Crystal, Space group, observed, Method, Calculated energy gap [eV]
Fe1 In1 O6 Te1, P321, -, HSE06, 3.73
Al2 Co1 O6 V1, R3, -, HSE06, 2.90
Gd1 Ge30 Li1 Se8 Te24, Cm, -, HSE06, 0.76
Cs2 H1, P4₂/mnm, -, r2SCAN, 0.00
Ni7 O8, Fm3̄m, -, HSE06, 2.62
Bi4 O9, R3̄m, -, HSE06, 1.90
Ag1 In1 Te4 Zn2, I4̄2m, -, HSE06, 1.52
Cu1 Se32 Zn32, R3m, -, r2SCAN, 0.00
Na2WO4, Fd-3m, -, HSE06, 6.71
Mg4Ti3O10, C2/c, -, HSE06, 4.99
Al1 Na1 S2, R3̄m, -, HSE06, 3.57
ordered Hg₀.₁₂₅Cd₀.₈₇₅Te, F4̄3m, -, HSE06+D3, 1.38
HfTe5, Cmcm, "band gap = 0.02 eV (single crystal, Arrhenius fit of resistance)", r2SCAN+D4, 0.00
At1 Cu1, F4̄3m, -, r2SCAN+rVV10, 0.44
As1 Cu1 Te1, Pnma, -, HSE06, 0.00
K3 S15 Sc7 Zr3, Cm, -, PBEsol, 0.00
Ag1 Ga1 Mg3 Te5, C222, -, HSE06, 1.83
Gd2TiO5, P21/c, -, HSE06, 5.60
O4 Tl2 W1, P3̄m1, -, HSE06, 4.02
La1 Ni4 Ru1, P6̄2m, -, r2SCAN, 0.00
Ca2 O4 S2, Pbcm, -, HSE06, 3.94
Re4CN, P-6m2, -, r2SCAN, 0.00
Al2 O5 Ti1, P1̄, -, HSE06, 5.12
Cu2 S4 Sr1 Ti1, P222₁, -, HSE06, 2.14